## NiScSi [Pnma, no. 62]
r2SCAN results
remark: without LO-TO splitting
maximum zone-center phonon frequency (no LO-TO splitting): 394 cm⁻¹

## SbSiTe3 [R-3]
r2SCAN+rVV10 results
remark: without LO-TO splitting
maximum zone-center phonon frequency (no LO-TO splitting): 497 cm⁻¹

## aluminum tantalate (AlTaO4) [I41md, no. 109]
r2SCAN results
remark: without LO-TO splitting
maximum zone-center phonon frequency (no LO-TO splitting): 891 cm⁻¹

## cesium tetrathiotungstate (Cs2WS4) [Pnma, no. 62]
r2SCAN+rVV10 results
remark: without LO-TO splitting
maximum zone-center phonon frequency (no LO-TO splitting): 492 cm⁻¹

## Bi2RhHo6 [P-62m, no. 189]
r2SCAN+rVV10 results
remark: without LO-TO splitting
maximum zone-center phonon frequency (no LO-TO splitting): 137 cm⁻¹

## Co3NiO8 [R-3m, no. 166]
r2SCAN+U+rVV10 results
remark: without LO-TO splitting
maximum zone-center phonon frequency (no LO-TO splitting): 651 cm⁻¹

## Zn2GeSiN4 [I-42m]
r2SCAN results
remark: without LO-TO splitting
maximum zone-center phonon frequency (no LO-TO splitting): 788 cm⁻¹

## cubic perovskite barium ruthenate
r2SCAN results
remark: without LO-TO splitting
maximum zone-center phonon frequency (no LO-TO splitting): 469 cm⁻¹
lab value: BaRuO3 (9-layer polytype, R-3m): highest zone-centre phonon 625 cm⁻¹ (single crystal, 300 K, Raman scattering)

## InSc3S6 [R3, no. 146]
r2SCAN results
remark: without LO-TO splitting
maximum zone-center phonon frequency (no LO-TO splitting): 347 cm⁻¹

## AlB2-type yttrium diboride
r2SCAN results
remark: without LO-TO splitting
maximum zone-center phonon frequency (no LO-TO splitting): 613 cm⁻¹

## Co3AsO8 [C2/m, no. 12]
r2SCAN+U results
remark: without LO-TO splitting
maximum zone-center phonon frequency (no LO-TO splitting): 687 cm⁻¹

## Mo3Te4Se2 [P-6m2, no. 187]
r2SCAN+rVV10 results
remark: without LO-TO splitting
maximum zone-center phonon frequency (no LO-TO splitting): 336 cm⁻¹

## indium phosphide (InP)
r2SCAN+rVV10 results
remark: without LO-TO splitting
maximum zone-center phonon frequency (no LO-TO splitting): 300 cm⁻¹
lab value: highest zone-centre phonon 304 cm⁻¹ (at room temperature, by Raman scattering, on a single crystal)

## CuHo3GeS7 [P63, no. 173]
r2SCAN results
remark: without LO-TO splitting
maximum zone-center phonon frequency (no LO-TO splitting): 425 cm⁻¹

## scandium oxysulfide (Sc2O2S) [P63/mmc, no. 194]
r2SCAN results
remark: without LO-TO splitting
maximum zone-center phonon frequency (no LO-TO splitting): 623 cm⁻¹

## Co3NiLa4O12 [P-1, no. 2]
r2SCAN+U results
remark: without LO-TO splitting
maximum zone-center phonon frequency (no LO-TO splitting): 646 cm⁻¹

## C12H16CoN2O8 [Imm2, no. 44]
r2SCAN+rVV10 results
remark: without LO-TO splitting
maximum zone-center phonon frequency (no LO-TO splitting): 3379 cm⁻¹

## alpha-quartz-type boron arsenate
r2SCAN results
remark: without LO-TO splitting
maximum zone-center phonon frequency (no LO-TO splitting): 1115 cm⁻¹

## RhFeSrO6 [P312, no. 149]
r2SCAN+U results
remark: without LO-TO splitting
maximum zone-center phonon frequency (no LO-TO splitting): 662 cm⁻¹

## Ti2Sc2O7 [C2/m, no. 12]
r2SCAN results
remark: without LO-TO splitting
maximum zone-center phonon frequency (no LO-TO splitting): 886 cm⁻¹

## RuZnLa2O6 [R-3, no. 148]
r2SCAN results
remark: without LO-TO splitting
maximum zone-center phonon frequency (no LO-TO splitting): 688 cm⁻¹

## BaBAsS4 [Pnma, no. 62]
r2SCAN+rVV10 results
remark: without LO-TO splitting
maximum zone-center phonon frequency (no LO-TO splitting): 953 cm⁻¹

## MnCs3F7 [P4/mbm, no. 127]
r2SCAN+U results
remark: without LO-TO splitting
maximum zone-center phonon frequency (no LO-TO splitting): 639 cm⁻¹

## Y2Pd2O7 [Fd-3m]
r2SCAN results
remark: without LO-TO splitting
maximum zone-center phonon frequency (no LO-TO splitting): 660 cm⁻¹

## Ag2C2O5 [P1, no. 1]
r2SCAN results
remark: without LO-TO splitting
maximum zone-center phonon frequency (no LO-TO splitting): 1685 cm⁻¹

## Cd2BaP2 [P-3m1, no. 164]
r2SCAN+rVV10 results
remark: without LO-TO splitting
maximum zone-center phonon frequency (no LO-TO splitting): 263 cm⁻¹
lab value: highest zone-centre phonon 262 cm⁻¹ (powder, Raman)

## Nb3O5 [Cc, no. 9]
PBEsol+U results
remark: without LO-TO splitting
maximum zone-center phonon frequency (no LO-TO splitting): 728 cm⁻¹

## ZnMgNI [Pnma, no. 62]
r2SCAN results
remark: without LO-TO splitting
maximum zone-center phonon frequency (no LO-TO splitting): 687 cm⁻¹

## GaZr3C2 [P63/mmc, no. 194]
r2SCAN results
remark: without LO-TO splitting
maximum zone-center phonon frequency (no LO-TO splitting): 595 cm⁻¹

## ZrPN3 [C2/c, no. 15]
r2SCAN results
remark: without LO-TO splitting
maximum zone-center phonon frequency (no LO-TO splitting): 1093 cm⁻¹

## calcium orthostannate (Ca2SnO4) [Cmce, no. 64]
r2SCAN results
remark: has imaginary modes; without LO-TO splitting
maximum zone-center phonon frequency (no LO-TO splitting): 754 cm⁻¹

## Ni3Zn2O8 [C2/m, no. 12]
r2SCAN+U results
remark: without LO-TO splitting
maximum zone-center phonon frequency (no LO-TO splitting): 704 cm⁻¹